When BaSrAg<sub>2</sub>PAs (space group Imm2) is calculated with DFT (PBEsol), the polycrystalline shear wave velocity is 2.367 km/s and the elastic Debye temperature θ<sub>D</sub> is 268.8 K. When Mg<sub>3</sub>Y<sub>2</sub>Mn (space group P4/mmm) is calculated with DFT (PBEsol), the polycrystalline shear wave velocity is 2.481 km/s and the elastic Debye temperature θ<sub>D</sub> is 288.3 K. When LaNiC2 (Amm2) is measured, the Debye temperature is 445 K (orthorhombic Amm2, calorimetric, low-temperature specific heat). We ran DFT (PBEsol) on LaNiC<sub>2</sub> (lanthanum nickel carbide) (space group Amm2) and found that its polycrystalline shear wave velocity is 3.506 km/s and its elastic Debye temperature θ<sub>D</sub> is 487.5 K. When HfTi<sub>2</sub>S<sub>3</sub> (space group P-62c) is calculated with PET-OMAD-S (machine-learned potential), the polycrystalline shear wave velocity is 3.903 km/s and the elastic Debye temperature θ<sub>D</sub> is 518.6 K. We ran DFT (PBEsol) on LuAsS2 (space group Cm) and found that its polycrystalline shear wave velocity is 1.731 km/s and its elastic Debye temperature θ<sub>D</sub> is 197.7 K. When Mg5CdTeS2Se3 (space group Pmm2) is calculated with PET-OMat-S (machine-learned potential), the polycrystalline shear wave velocity is 2.910 km/s and the elastic Debye temperature θ<sub>D</sub> is 346.5 K. We ran DFT (r2SCAN) on Ti<sub>3</sub>Mn<sub>2</sub>Fe (space group P4/mmm) (remark: doubtful) and found that its polycrystalline shear wave velocity is 3.281 km/s and its elastic Debye temperature θ<sub>D</sub> is 448.6 K. When Hf<sub>3</sub>Mo (space group Immm) is calculated with DFT (PBEsol), the polycrystalline shear wave velocity is 2.112 km/s and the elastic Debye temperature θ<sub>D</sub> is 259.9 K. When Mg<sub>2</sub>PdAuAl (space group C2/c) is calculated with DFT (PBEsol), the polycrystalline shear wave velocity is 2.274 km/s and the elastic Debye temperature θ<sub>D</sub> is 290.1 K. We ran DFT (PBEsol) on Sn2Cd2SeTe3 (space group Pm) and found that its polycrystalline shear wave velocity is 1.445 km/s and its elastic Debye temperature θ<sub>D</sub> is 151.5 K. In the lab, CaF2 (Fm-3m) shows a Debye temperature of 514 K (single crystal, from elastic constants, low-temperature single-crystal elastic constants). In the lab, CaF2 (fluorite, Fm-3m) shows a transverse speed of sound of 3.62 km/s (isotropic polycrystal average). When cotunnite-type calcium fluoride is calculated with DFT (PBEsol), the polycrystalline shear wave velocity is 3.016 km/s and the elastic Debye temperature θ<sub>D</sub> is 436.9 K. We ran PET-OMAD-S (machine-learned potential) on Ba<sub>2</sub>SrSnO (space group P4/mmm) and found that its polycrystalline shear wave velocity is 2.473 km/s and its elastic Debye temperature θ<sub>D</sub> is 261.2 K.